DFT-PBEsol gives simple cubic Bi (No. 221) an electronic density of states near the Fermi level (within about 0.2 eV) of 0.550 states/eV per atom and a mean Fermi velocity ⟨v$_F$⟩ of 16.94 10⁵ m/s.
DFT-PBEsol gives Ca2Zr3O8 (C2/m) a volume per atom of 14.1 Å3/atom.
hybrid DFT (HSE06) predicts that chalcopyrite CdGeP2 (I-42d) has a calculated band gap E$_g$ of 1.71 eV. Measurements on it find a band gap of 1.8 eV.
DFT (r2SCAN) predicts that Ti4CoGa3 (Pmm2) has a volume per atom of 15.3 Å3/atom.
r2SCAN+rVV10 predicts that Bi$_2$GeTe$_4$ (No. 166) (-3.6% uniaxial strain along [11-20], other dimensions held) has a directionally averaged hole effective mass (harmonic mean) of 0.118 mₑ, a total energy per atom referenced to zero strain of 11.03 meV atom⁻¹ and a uniaxial stress (+ tensile, − compressive) of -3.135 GPa.
hybrid DFT (HSE06) gives AuRuSr$_2$Zn$_6$ (No. 12) (remark: doubtful) a formation energy of -0.23 eV atom⁻¹.
hybrid DFT (HSE06) gives La$_2$Zn$_{17}$ (No. 166) (remark: doubtful: it includes the strain energy of another functional's geometry) a formation energy of -0.27 eV atom⁻¹. As measured, it has a formation enthalpy of -473 kJ/mol (give or take 0.036, at 298 K, by solution calorimetry in tin).
AK13 predicts that CsCu$_2$P (No. 141) (at 2 GPa) (remark: doubtful) has a directionally averaged hole effective mass (harmonic mean) of 1.230 mₑ.
vdW-DF2 gives AlFe$_4$Hf (No. 216) (spins tetrahedral) a magnetization M of 0.00 μB per atom.
rev-vdW-DF2 gives Hf$_3$Se$_5$Te (No. 146) a formation energy of -1.25 eV atom⁻¹.
HSE06+D3(BJ) predicts that C$_{18}$H$_{12}$N$_2$O$_2$ (No. 2) has a formation energy of -0.12 eV atom⁻¹.
HISS predicts that cubic CNb (+1.12% shear strain between [110] and [001]) (remark: doubtful: the differences between the cells may be largely numerical noise or rounding) has an electronic density of states near the Fermi level (within about 0.2 eV) of 0.268 states/eV per atom and a mean Fermi velocity ⟨v$_F$⟩ of 11.04 10⁵ m/s.